DFT results

1. V4AuGa [Cmmm, No. 65]: HISS calculated band gap 0.0 eV
2. Ba2AuAs [Fm-3m, No. 225]: DFT-PBEsol lowest q = 0 optical phonon frequency ν_opt (minus sign if imaginary) 56.82 cm⁻¹
3. Mn3Pd2 [P4/mmm, No. 123]: optB88-vdW+SOC (remark: not the ground state; doubtful) DOS near EF (about ±0.2 eV) 0.797 states/eV per atom, maximum local spin moment 3.764 Bohr magnetons, max. abs. orbital moment on a single atom 0.028 Bohr magnetons
4. In4N2PAs [I-4, No. 82]: DFT-HSE06 calculated band gap 0.4 eV
5. BaRhPO6 [P312, No. 149]: SevenNet-0+D3(BJ) (machine-learned potential) (remark: without LO-TO splitting) ω_max(Γ) 700 cm⁻¹
6. K2NaLiSSe [Pmm2, No. 25], -0.5% biaxial strain in the (100) plane: DFT-HSE06 calculated band gap 3.5 eV
7. BaCrF6 [R-3m, No. 166]: r2SCAN+rVV10 atomic volume 14 Å³/atom; vs observed: volume = 13.83 Å³/atom (diffraction)
8. Si4Ge2SnC [Cm, No. 8]: PET-OMat-S (machine-learned potential) atomic volume 21 Å³/atom
9. Ta5Rh [C2/m, No. 12]: DFT-HSE06 atomic volume 17 Å³/atom
10. TiVPd2Si4 [P4/mmm, No. 123]: optB86b-vdW (remark: doubtful: it includes the strain energy of another functional's geometry) E_f -0.4 eV per atom
11. ScMn3Pb2 [P-3m1, No. 164]: DFT-PBEsol (remark: not the ground state) atomic volume 18 Å³/atom
12. AgHgBiF6 [P3, No. 143]: DFT-r2SCAN elastic stiffness constant C33 125.9 GPa, elastic stiffness constant C44 21.67 GPa, Poisson's ratio (Voigt–Reuss–Hill average) 0.388, speed of sound (longitudinal, polycrystalline) 3.891 km/s, transverse acoustic velocity vT in polycrystalline form 1.665 km/s, θD from the mean sound velocity 234.9 K
13. ordered In1.5Ga0.5O3 [R3, No. 146]: DFT-r2SCAN a-axis length 5.379 angstrom, unit cell dimension c 14.23 angstrom, ρ 7.125 g cm⁻³, average nearest-neighbor distance 2.045 angstrom
14. Ti4TaCo3 [P4/mmm]: r2SCAN+rVV10 DOS near EF (about ±0.2 eV) 0.970 states/eV per atom
15. ordered CdBr0.25Cl1.75 [Pm, No. 6]: r2SCAN+D3(BJ) atomic volume 25 Å³/atom
16. ordered MgS0.4Te0.6 [I-4m2, No. 119], +1.8% shear strain between [110] and [001]: DFT-r2SCAN E(ε) − E(0) 0.619 meV per atom, tangential stress 0.383 GPa